Calculated properties

Mg2ZnV2O8 (C2/m) | SOGGA11 | orientationally averaged effective hole mass (harmonic average): 1.821 mₑ | ΔE_mix vs. R-3m Mg3V2O8 and R-3m Zn3V2O8: -3.595 meV atom⁻¹
RbHgSbSe3(001) surface (P2_1/c, No. 14), 4.2 Å thick layer | HSE06 | calculated direct gap Eg,dir: 1.945 eV
RhCu4Zn5(110) surface (P4/mmm, No. 123), 4.2 Å thick layer | HSE06 (remark: doubtful) | near-Fermi-level density of states (DOS, window half-width ≈ 0.2 eV): 0.344 states/eV per atom
Ca4Pt2Pd (R-3m, No. 166) | SOGGA11 | average volume per atom: 25 Å3/atom
Ga4AlP3As2 (R3m, No. 160), Cd substitutional on Ga (Cd_Ga) (site 1 of 4), 1 of 16 replaced | SevenNet-l3i5 (machine-learned potential) | ΔE_sub: 1.0 eV
Sc2CdSe4 (I41/amd), Pb substituting for Sc, 1 in 8 | MS0 (remark: doubtful: it includes the strain energy of another functional's geometry) | ΔE_sub: 4.5 eV
HfSe2 (R-3m), sheet, 2 layers | HSE12 | calculated direct gap Eg,dir: 2.525 eV; vs experiment: bulk HfSe2 (1T, P-3m1): smallest direct gap 2.02 eV (reflectivity)
Nb5Cr4Fe (P4/mmm), (110) surface, 4.3 Å film | r2SCAN | ⟨dNN⟩: 2.556 Å | film thickness measured between the outermost atomic centers: 2.386 Å | shortest interatomic contact: 2.517 Å
BaFe2F8 (C2, No. 5) | HSE06 | calculated maximum bandgap in the neighbourhood of the Fermi energy: 5.251 eV | calculated occupied-unoccupied gap: 5.251 eV | highest spin moment of any atom: 4.218 μ_B
Zr2FePt9 (P4/mmm, No. 123), neutral vacant Pt site (Va_Pt) (site 3 of 4), calculated in a cell of 24 atoms | PBEsol+DMFT (remark: not the ground state) | largest local d moment surviving at long times in the paramagnet: 2.995 μ_B | largest instantaneous d-shell magnetic moment: 3.103 μ_B
Sr5Al5Sn (P-6m2), neutral Sr vacancy (16-fold site), 44-atom cell, from the pure elements | SCAN+rVV10 (remark: doubtful: it includes the strain energy of another functional's geometry) | energy of formation: 1.7 eV
W3B (Cmcm, No. 63) | OFR2 (remark: doubtful: it includes the strain energy of another functional's geometry) | ΔEf: -0.1 eV per atom
MgSc3Fe2 (P4/mmm), (110) surface, 4.4 Å film | r2SCAN | near-Fermi-level density of states (DOS, window half-width ≈ 0.2 eV): 1.219 states/eV per atom
CsZnAs(010) surface (C2/m, No. 12), 10.4 Å thick layer | HSE12s | E_vac − E_CBM: 2.1 eV
HfNbWC3 (P3m1, No. 156), Sc substitutional on Hf (Sc_Hf), 1 of 4 replaced | SG4 | near-Fermi-level density of states (DOS, window half-width ≈ 0.4 eV): 0.282 states/eV per atom
Fr4RbBr5(100) surface (Immm, No. 71), 10.2 Å thick layer | PBEsol | E_vac − E_CBM: 1.7 eV
AlB2-type TaB2(10-11) surface (P6/mmm, No. 191), 16.6 Å thick layer | r2SCAN+SOC | near-Fermi-level density of states (DOS, window half-width ≈ 0.2 eV): 0.250 states/eV per atom
Cs2HgClBr3(100) surface (Immm, No. 71), 5.4 Å thick layer | r2SCAN | E_vac − E_CBM: 3.7 eV
MoPd2(0001) surface (R-3m, No. 166), 6.7 Å thick layer | r2SCAN | ⟨dNN⟩: 2.713 Å | film thickness measured between the outermost atomic centers: 4.378 Å | shortest interatomic contact: 2.713 Å
RhPt4 (I4/m), (110) surface, 13.1 Å film | r2SCAN | calculated E_gap: 0.0 eV
CaGa2SiN4 (I-42m, No. 121) | HSE06 | ΔEf: -0.8 eV per atom
La4Ga2Al(10-11) surface (R-3m, No. 166), 4.4 Å thick layer | SevenNet-l3i5 (machine-learned potential) | surface energy γ: 0.6 J m⁻²
PdNi2Ag3In9 (P3m1), Zn substituting for Ag (site 3 of 3), 1 in 9 | WC | near-Fermi-level density of states (DOS, window half-width ≈ 0.4 eV): 0.327 states/eV per atom
Rh2Si (Pnma), (100) surface, 8.0 Å film | PET-OMAD-S (machine-learned potential) | surface energy γ: 2.5 J m⁻²
SrSeO3 (Pnma) | DSH | calculated maximum bandgap in the neighbourhood of the Fermi energy: 6.988 eV | calculated occupied-unoccupied gap: 6.988 eV
ScPt2Si2 (P4/nmm, No. 129) | PET-OMat-S (machine-learned potential) | bulk modulus B0: 157 GPa
Pd3CuZn(001) surface (Cmcm, No. 63), 6.1 Å thick layer | HSE06 | electron work function: 4.8 eV
Ru4Ir (R-3m, No. 166), neutral interstitial N (N_i), calculated in a cell of 35 atoms | r2SCAN-L | near-Fermi-level density of states (DOS, window half-width ≈ 0.4 eV): 0.961 states/eV per atom
Hf4ZrS2Se8 (P3m1, No. 156), Lu substitutional on Hf (Lu_Hf) (site 4 of 4), 1 of 12 replaced | r2SCAN+D3(BJ) | a: 3.745 Å | unit-cell parameter c: 30.41 Å | average nearest-neighbor distance at the 6-coordinate dopant site: 2.743 Å | ΔV/V (per-atom volumes): -0.254 %
YAg6Al4 (P-6m2, No. 187), neutral Ag interstitial (Ag_i), 33-atom cell, chemical potentials of the pure elements | PBEsol | energy of formation: 1.7 eV
Y4Pd2Ag (R-3m), (10-11) surface, 8.4 Å film | BLYP | electron work function: 1.6 eV
Ge2STe (P21/m), (010) surface, 8.0 Å film | HSE06 | ionization energy: 5.0 eV